DFT results

compound & symmetry & system & theory & remark & calculated band gap [eV] & experiment \\
\hline
cubic ZrBa$_{6}$O$_{8}$ & Fm$\bar{3}$m & - & B3PW91 & - & 4.46 & - \\
Ca3NiMnO6 & R-3c & -3.6% biaxial strain in the (11-20) plane, other dimensions held & DFT (r2SCAN) & not the ground state & 2.15 & - \\
monoclinic AgCuGeS$_{3}$ & Cm & -0.75% biaxial strain parallel to (001) & hybrid DFT (HSE06) & - & 0.70 & - \\
monoclinic ordered WTe$_{1.75}$S$_{0.25}$ & Pm & - & HSE06+D3(BJ) & - & 0.00 & - \\
orthorhombic Mo$_{3}$Al & Immm & - & DFT-PBEsol & - & 0.00 & Mo3Al (Pm-3n): band gap = 0 eV (a metal, no gap) \\
rhombohedral Ni$_{2}$PtTe$_{3}$Se$_{3}$ & R3 & - & r²SCAN+rVV10 & - & 0.00 & - \\
TaZr2S2Se4 & P3m1 & - & r²SCAN-L & - & 0.00 & - \\
orthorhombic MoCr$_{4}$Ti$_{2}$Ta & Pmmm & - & hybrid DFT (HSE06) & - & 0.00 & - \\
trigonal Pb$_{2}$BaTe$_{3}$ & P$\bar{3}$m1 & - & hybrid DFT (HSE06) & - & 1.79 & - \\
monoclinic GaAl$_{2}$WHf$_{2}$ & C2/m & +4.5% [001]/[010] shear strain & hybrid DFT (HSE06) & - & 0.00 & - \\
Ba2LaTaO6 & C2/m & +0.5% uniaxial strain along [100] & hybrid DFT (HSE06) & - & 5.09 & - \\
ThSi2-type YSi$_{2}$ & - & - & HISS & - & 0.00 & YSi2 (phase not stated): band gap = 0 eV (metallic, no gap) \\
cubic ScCa$_{2}$AsO$_{6}$ & Fm$\bar{3}$m & - & DD-RSH-CAM & - & 7.33 & - \\
trigonal KRbGeF$_{6}$ & P312 & - & PBEsol+D3(BJ) & - & 6.01 & - \\
orthorhombic ordered Ta$_{0.6}$Nb$_{0.4}$C & Immm & +1.5% biaxial strain parallel to (010) & DFT (r2SCAN) & - & 0.00 & - \\
orthorhombic MgP$_{2}$ & Cmce & - & DFT (r2SCAN) & - & 1.00 & - \\